Calculated properties

We ran GGA-PBEsol on ordered Si0.5Ge0.5 (#8) (+1.2% uniaxial deformation along [010]) and found that its lattice constant a is 20.39 Å, its b is 3.980 Å, its c-axis lattice parameter is 5.529 Å, its ρ is 3.872 g cm⁻³, its mean nearest-neighbour distance is 2.384 Å and its minimum distance from Ge to its nearest neighbors is 2.399 Å.
We ran GGA-PBE on ordered Sn0.125Ge0.125Si0.75 (#111) (at a pressure of 1 GPa) and found that its lattice constant a is 5.621 Å, its c-axis lattice parameter is 5.628 Å, its ρ is 3.360 g cm⁻³, its mean nearest-neighbour distance is 2.412 Å, its minimum distance from Sn to its nearest neighbors is 2.542 Å and its distance from Sn to its farthest first-shell neighbor is 2.542 Å.
When Li2 Nb1 O6 Ta1 (#5) (-2% uniaxial deformation along [010]) is calculated with GGA-PBEsol, the lattice constant a is 5.078 Å, the b is 9.403 Å, the c-axis lattice parameter is 5.051 Å, the ρ is 5.434 g cm⁻³, the mean nearest-neighbour distance is 1.983 Å and the minimum distance from Nb to its nearest neighbors is 1.957 Å.
We ran rev-vdW-DF2 on GaB3N3P (Pmm2) and found that its lattice constant a is 2.813 Å, its b is 6.616 Å, its c-axis lattice parameter is 5.065 Å, its ρ is 3.085 g cm⁻³, its mean nearest-neighbour distance is 1.553 Å and its minimum distance from P to its nearest neighbors is 1.780 Å.
We ran LDA on Hf2 S8 Ti1 Zr1 (#111) (at a pressure of 2.5 GPa) and found that its lattice constant a is 6.040 Å, its c-axis lattice parameter is 6.093 Å, its ρ is 5.622 g cm⁻³, its mean nearest-neighbour distance is 2.419 Å, its minimum distance from Zr to its nearest neighbors is 2.545 Å and its distance from Zr to its farthest first-shell neighbor is 2.721 Å.
We ran rev-vdW-DF2 on As1 Ni2 P1 Se6 (#8) (biaxial ε∥ = -2.4%, (001) plane) and found that its lattice constant a is 6.082 Å, its b is 10.53 Å, its c-axis lattice parameter is 6.550 Å, its ρ is 5.706 g cm⁻³, its mean nearest-neighbour distance is 2.341 Å and its minimum distance from P to its nearest neighbors is 2.247 Å.
When WC-type NbN (P-6m2) (-1% uniaxial strain along [0001]) is calculated with GGA-PBEsol, the lattice constant a is 2.935 Å, the c-axis lattice parameter is 2.822 Å, the ρ is 8.433 g cm⁻³, the mean nearest-neighbour distance is 2.205 Å, the minimum distance from N to its nearest neighbors is 2.205 Å and the distance from N to its farthest first-shell neighbor is 2.205 Å. Measurements on unstrained NbN (WC type, P-6m2) find a = 2.95, c = 2.772 Å (N-deficient, NbN0.80-NbN0.90). Measurements on unstrained NbN (fcc, Fm-3m) find a density of 8.4 g/cm³ (298 K).
We ran GGA-PBE on Cd1 Mg1 S4 Zn2 (#156) and found that its lattice constant a is 3.973 Å, its c-axis lattice parameter is 13.06 Å, its ρ is 3.679 g cm⁻³, its mean nearest-neighbour distance is 2.398 Å, its minimum distance from Mg to its nearest neighbors is 2.442 Å and its distance from Mg to its farthest first-shell neighbor is 2.468 Å.
We ran GGA-PBE on tetragonal rutile SnO2 and found that its lattice constant a is 4.832 Å, its c-axis lattice parameter is 3.243 Å, its ρ is 6.611 g cm⁻³ and its mean nearest-neighbour distance is 2.092 Å. When it is measured, a = 4.74, c = 3.187 Å (powder, room-temperature XRD) and the density is 7 g/cm³ (cassiterite, synthetic).
When Mg1 O6 Sr2 W1 (#87) (-0.8% uniaxial deformation along [001]) is calculated with GGA-PBEsol, the lattice constant a is 5.569 Å, the c-axis lattice parameter is 7.906 Å, the ρ is 6.492 g cm⁻³, the mean nearest-neighbour distance is 2.066 Å, the minimum distance from O to its nearest neighbors is 1.920 Å and the distance from O to its farthest first-shell neighbor is 2.060 Å. In the lab, unstrained Mg1 O6 Sr2 W1 (I4/m) shows a = 5.588, c = 7.945 Å (295 K, powder diffraction).
When As7 Ga7 In1 P1 (#8) (biaxial ε∥ = +1%, (001) plane) is calculated with GGA-PBE, the lattice constant a is 28.02 Å, the b is 4.111 Å, the c-axis lattice parameter is 7.021 Å, the ρ is 4.927 g cm⁻³, the mean nearest-neighbour distance is 2.480 Å and the minimum distance from P to its nearest neighbors is 2.418 Å.
We ran GGA-PBEsol on Ba3 Cl2 In2 O5 (#139) and found that its lattice constant a is 4.234 Å, its c-axis lattice parameter is 24.78 Å, its ρ is 5.924 g cm⁻³ and its mean nearest-neighbour distance is 2.428 Å. In experiments on it, a = 4.236, c = 24.929 Å (diffraction).